{"compound": "GaInS3", "space_group": "Cc", "system": "(010) facet, thickness t = 6.7 Å", "method": "rSCAN", "calculated band gap [eV]": 2.00, "expt.": "bulk GaInS3 (P61): band gap = 2.73 eV (imaging spectroscopic ellipsometry)"}
{"compound": "copper chromium disulfide", "space_group": "R3m", "method": "revPBE", "largest spin moment on one atom [μB]": 2.900, "expt.": "ordered moment = 2.37 μB (for Cr, by neutron diffraction)"}
{"compound": "CdHgTe3Zn", "space_group": "Imm2", "method": "DFT (LDA)", "remark": "doubtful: it includes the strain energy of another functional's geometry", "energy of formation [eV per atom]": -0.29}
{"compound": "ordered Sc0.75Ga0.25N", "space_group": "Cmmm", "method": "DFT (LDA)", "volume [Å³ per atom]": 10.5}
{"compound": "CuO2Sn", "space_group": "P4mm", "method": "DFT-PBEsol", "remark": "doubtful: it includes the strain energy of another functional's geometry", "energy of formation [eV per atom]": -0.85}
{"compound": "silicon", "system": "(111) facet, 9.4 Å thick hydrogen-passivated film", "method": "rSCAN", "remark": "doubtful: it includes the strain energy of another functional's geometry", "surface energy relative to the bulk and H2 molecules [J/m²]": 0.100}
{"compound": "trirutile magnesium tantalate", "system": "(001) facet, thickness t = 13.8 Å", "method": "HSE06@PBE", "electron affinity [eV]": 4.06}
{"compound": "CoCu", "space_group": "R-3m", "method": "PBE+rVV10L", "calculated band gap [eV]": 0.00}
{"compound": "NbPS", "space_group": "Immm", "system": "(001) facet, thickness t = 12.0 Å", "method": "DFT-PBE", "surface energy [J/m²]": 1.15}
{"compound": "aluminum", "method": "LAK", "remark": "doubtful", "density of states within about 0.4 eV of the Fermi level [states/eV per atom]": 0.339}
{"compound": "AsBrSb4Te4", "space_group": "Cm", "method": "PBE+D3(BJ)", "energy of formation [eV per atom]": -0.13}
{"compound": "In4P3N", "space_group": "P-43m", "method": "PET-OMAD-S (machine-learned potential)", "volume [Å³ per atom]": 22.6}
{"compound": "germanium", "system": "(001) facet, 8.5 Å thick hydrogen-passivated film", "method": "r2SCAN+rVV10", "electron affinity [eV]": 3.41}
{"compound": "NbSe2Br2", "space_group": "P-1", "system": "sheet, 2 layers", "method": "PBE+D3(BJ)", "ionization potential [eV]": 5.12}
{"compound": "ordered Si2.5Ge0.5N4", "space_group": "R-3m", "method": "SevenNet-0 (machine-learned potential)", "volume [Å³ per atom]": 8.7}
{"compound": "ordered CdSe0.75S0.25", "space_group": "P-43m", "method": "PBE+D3", "volume [Å³ per atom]": 27.9}
{"compound": "InBPSb", "space_group": "P3m1", "system": "(11-20) surface, 5.8 Å film", "method": "WC", "calculated band gap [eV]": 0.25}
{"compound": "Cr2O6V", "space_group": "P42/mnm", "system": "(001) facet, thickness t = 17.1 Å", "method": "SevenNet-l3i5 (machine-learned potential)", "surface energy [J/m²]": 1.31}
{"compound": "PtPdSi2", "space_group": "Pmc21", "system": "(010) surface, 6.1 Å film", "method": "DFT (LDA)", "density of states within about 0.2 eV of the Fermi level [states/eV per atom]": 0.476}
{"compound": "zinc-blende magnesium selenide", "space_group": "F-43m", "system": "(110) facet, thickness t = 6.3 Å", "method": "HSE06@PBE", "calculated band gap [eV]": 3.54, "expt.": "bulk MgSe (zinc blende, F-43m): band gap = 4.05 eV (300 K)"}
{"compound": "ordered Si0.5Ge0.5", "space_group": "P-3m1", "method": "DFT-PBEsol", "remark": "doubtful: it includes the strain energy of another functional's geometry", "energy of formation [eV per atom]": 0.04}
{"compound": "theta-alumina", "system": "(110) facet, thickness t = 11.4 Å", "method": "DFT-PBEsol", "calculated band gap [eV]": 3.16, "expt.": "bulk Al2O3 (θ, C2/m): band gap = 7.4 eV"}
{"compound": "CdPbSe2", "space_group": "Pmn21", "method": "PET-OMat-S (machine-learned potential)", "bulk modulus [GPa]": 35}
{"compound": "Cl2MgNa4Te2", "space_group": "I4/mmm", "method": "PET-MAD-S 1.6 (machine-learned potential)", "energy of formation [eV per atom]": -1.42}